Simulation summary

CSi2 (No. 156) by BLYP → mean density of states in a window of roughly ±0.4 eV centred on EF 0.300 states/eV per atom
KBiTi2O6 (Fm-3m), on the lattice of KBiHf2O6 by r²SCAN+SOC (remark: doubtful) → hole effective mass (harmonic mean over directions) 1.616 m₀
SnO, sheet, +2% uniaxial strain along a shortest lattice vector by DFT (PBEsol) → calculated bandgap 2.94 eV
ZrTa2TiSi4 (No. 25) by revPBE → mean density of states in a window of roughly ±0.2 eV centred on EF 0.530 states/eV per atom
LiMnF5 (No. 15) by PBE+U → a 7.656 Å, b lattice parameter 7.929 Å, c lattice constant 7.330 Å, β (conventional cell) 120.1 deg
hafnium titanate (HfTiO4) (No. 119), +2.4% biaxial (001) strain at constant perpendicular cell length by MACE-MPA-0 (machine-learned potential) (remark: without LO-TO splitting) → ω_max(Γ) 544 cm-1
TaNbC2 (No. 8) by PET-MAD-S 1.6 (machine-learned potential) → volume per atom 11.2 A^3/atom
CrVAs2 (No. 164) by DFT (PBEsol) → magnetic moment per atom 0.78 Bohr magnetons per atom
CoAg (No. 194), ferromagnetically ordered by DFT (PBEsol) → magnetic moment per atom 0.86 Bohr magnetons per atom
Ag5CuSn2 (No. 25) by PBE+D3(BJ) → mean density of states in a window of roughly ±0.2 eV centred on EF 0.287 states/eV per atom
CaMgSn2 (P4/mmm) by optB88-vdW (remark: doubtful) → ⟨vF⟩ 7.181 10⁵ m/s
BiSc2GaN4 (No. 12) by DFT (PBEsol) → average distance from the Bi site to its 6 nearest neighbors 2.449 Å
bismuth scandate (BiScO3) (No. 99), pressurized to 5 GPa by DFT (PBEsol) (remark: without LO-TO splitting) → ω_max(Γ) 648 cm-1
theta-Al2Cu (No. 140) by DFT (PBEsol) → a 6.005 Å, c lattice constant 4.841 Å, calculated density 4.470 g cm⁻³, nearest-neighbor distance averaged over all atoms 2.515 Å, shortest center-to-vertex distance in the Al coordination polyhedron 2.563 Å, first-shell Al bond distance (max.) 3.195 Å [experiment: a = 6.066, c = 4.874 Å (θ (tetragonal)), density 4.42 g/cm³ (khatyrkite, calculated from X-ray cell, natural crystal with minor Zn)]
Si (Pm-3m) by DFT (PBEsol) → single-crystal elastic constant C44 9.62 GPa, Poisson's ratio (Voigt–Reuss–Hill average) 0.386 [experiment: Si (diamond cubic, Fd-3m): Poisson's ratio 0.28 (300 K, (100) orientation)]
Ga2SeS, 2D slab by DFT (PBE) (remark: doubtful) → ionization potential 5.97 eV
CaCu5-type YCo5, +2.25% isotropic strain within the (0001) plane by DFT (PBEsol) → volume per atom 13.5 A^3/atom [experiment: unstrained YCo5 (P6/mmm): volume 13.88 Å³/atom (diffraction)]
Al2NP (R3m), -2.4% biaxial strain in the (0001) plane by DFT (PBEsol) → (0001) out-of-plane strain 1.356 %
Y2Sc4InN7 (No. 160) by PET-MAD-S 1.6 (machine-learned potential) → wavenumber of the lowest-lying optical phonon at the Brillouin zone centre (negative if imaginary) 76.60 cm-1
Ru2Cu3 (No. 166), -1.5% biaxial (0001) strain at constant perpendicular cell length by LAK → calculated bandgap 0.00 eV
Hf3ZrS5Se3 (No. 6) by PBE+D3(BJ) (remark: doubtful) → effective mass of electrons 0.46 m₀
MgCu2SnTe4 (No. 82), -1.5% strain applied along the [001] axis by DFT (PBEsol) → volume per atom 29.1 A^3/atom
Sn2CGe (No. 115) by DFT (PBE) → mean density of states in a window of roughly ±0.2 eV centred on EF 0.173 states/eV per atom, ⟨vF⟩ 3.830 10⁵ m/s
Na2NiVO4 (C2/m) by DFT-LDA → largest atomic spin magnetic moment 1.327 Bohr magnetons